Calculated properties

| formula | space group | case | experiment | functional | remark | electron affinity [eV] |
|---|---|---|---|---|---|---|
| TlSe-type indium monotelluride | - | (100) facet, 12.9 Å film | - | PBE | - | 4.56 |
| GaInSe₂ | No. 164 | ultrathin sheet, 1 layer | - | HSE06@PBE | doubtful | 3.95 |
| GaSBr | No. 59 | ultrathin sheet, 2 layers | - | HSE06@PBE | - | 4.74 |
| rubidium fluoride | No. 225 | (001) facet, 10.9 Å film | - | LAK | - | 0.37 |
| CdHgTe2 | Pmc21 | (110) surface, 8.0 Å film | - | PBEsol | - | 4.10 |
| wurtzite indium phosphide | - | (112̄0) facet, 4.2 Å film | InP (F-43m): electron affinity 4.4 eV (approximate value) | PBE | - | 3.56 |
| orthorhombic tin selenide | No. 62 | ultrathin sheet, 1 layer | SnSe (orthorhombic (GeS-type, Pnma)): electron affinity 4.03 eV ((100) face, photoemission plus optical absorption) | HSE06@PBE | - | 3.14 |
| 2H-gallium antimonide | - | (112̄0) facet, 8.8 Å film | GaSb (zincblende, F-43m): electron affinity 4.03 eV (298 K) | revPBE | - | 3.71 |
| cadmium chloride | No. 58 | (001) facet, 9.7 Å film | - | HSE06 | - | 4.61 |
| rock salt ytterbium telluride | - | (001) facet, 15.6 Å film | - | HSE03 | 4f levels left out | 3.05 |
| zinc thiogallate | No. 166 | ultrathin sheet, 2 layers | - | HSEsol | - | 3.79 |
| zinc telluride | No. 216 | (110) facet, 6.6 Å film | ZnTe (cubic, F-43m): electron affinity 3.5 eV | HSE06 | - | 3.34 |
| monoclinic indium niobate | - | (001) facet, 10.3 Å film | - | r²SCAN | - | 3.90 |
| CuPt-ordered AlInP₂ | No. 160 | (112̄0) facet, 6.1 Å film | - | optB88-vdW | - | 4.95 |
| W₃MoS₈ | - | ultrathin sheet | - | PBE | - | 3.88 |
| PbTiBr6 | R3 | sheet, 2 layers | - | PBE+D3(BJ) | doubtful | 5.41 |
| Cs2SiF6 | Fm-3m | (110) surface, 12.5 Å film | - | HSE06@PBE | - | 1.06 |
| rhodium(III) sulfide | - | film with its surfaces parallel to the (0001) planes, about 8 Å thick | - | PBE | - | 4.90 |
| 2H epsilon-gallium selenide | - | ultrathin sheet, 2 layers | GaSe (phase not stated): electron affinity 3.35 eV | LDA | - | 4.37 |
| 1T-platinum diselenide | No. 164 | ultrathin sheet, 1 layer | - | r²SCAN+rVV10 | - | 4.42 |
| Mg4SiGe | R-3m | (11-20) surface, 9.0 Å film | - | PBE | - | 3.37 |
| β-silicon nitride | - | (0001) facet, 5.8 Å film | Si3N4 (amorphous): electron affinity 2.1 eV | PBEsol | - | 3.89 |
| AlGaN₂ | No. 156 | (112̄0) facet, 4.8 Å film | - | PBE | - | 3.91 |
| 1T-hafnium disulfide | - | ultrathin sheet, 4 layers | - | PBE0@PBE | - | 4.48 |
| ilmenite-type lithium niobate | No. 148 | (112̄0) facet, 10.4 Å film | LiNbO3 (R3c): electron affinity 1.5 eV | PBEsol | - | 3.39 |
| Al₂InScO₆ | No. 164 | (101̄0) facet, 5.6 Å film | - | PBEsol | - | 4.04 |
| alpha-PbO2-type titanium dioxide | - | (001) facet, 4.9 Å film | TiO2 (rutile, P42/mnm): electron affinity 4 eV (single crystal, derived from Au barrier height, assuming effective mass 9 m0, Au Schottky barrier) | PBEsol | - | 4.51 |
| 2H-SiC | P63mc | (11-20) surface, 6.2 Å film, hydrogen-capped | - | PBE | - | 1.85 |
| BiCuOTe | No. 129 | (100) facet, 8.0 Å film | - | PBE+D3(BJ) | - | 3.64 |
| boron oxide | No. 167 | ultrathin sheet, 4 layers | - | r²SCAN | - | 1.99 |
| wurtzite cadmium oxide | - | (112̄0) facet, 7.3 Å film | - | PBEsol | - | 5.27 |
| lead fluoride | - | film with its surfaces parallel to the (001) planes, about 8 Å thick | - | LDA | - | 2.43 |